DFT results

| compound | symmetry | system | functional | result | measured |
|---|---|---|---|---|---|
| GaAlP$_2$(010) surface | Pmc2$_1$ | t$_{film}$ = 13.3 Å | PBE+D3 | electron affinity 3.80 eV | - |
| CsCl-type FeAl | - | - | r2SCAN meta-GGA | density of states within about 0.2 eV of the Fermi level 1.408 states/eV per atom; mean Fermi velocity 2.875 10⁵ m/s; spin polarisation near the Fermi level -72.72 %; largest spin moment on one atom 2.086 μB | ordered moment 0 μB (for Fe) |
| Ruddlesden–Popper Sr3Ti2O7 | I4/mmm | neutral Ti vacancy, 24-atom cell | GGA-PBEsol | computed widest gap near the Fermi level 1.504 eV; computed gap between filled and empty levels 0.000 eV | undoped Sr3Ti2O7 (layered perovskite, I4/mmm): band gap 3.2 eV |
| Al$_3$BiO$_6$ | R3 | - | GGA-PBEsol | hole mass (harmonic mean over directions) 1.680 m_e; shear modulus (Hill average) 96.67 GPa; Young's modulus (Hill average) 247.5 GPa; elastic constant C11 358.9 GPa; elastic constant C12 145.2 GPa; elastic constant C13 94.39 GPa | - |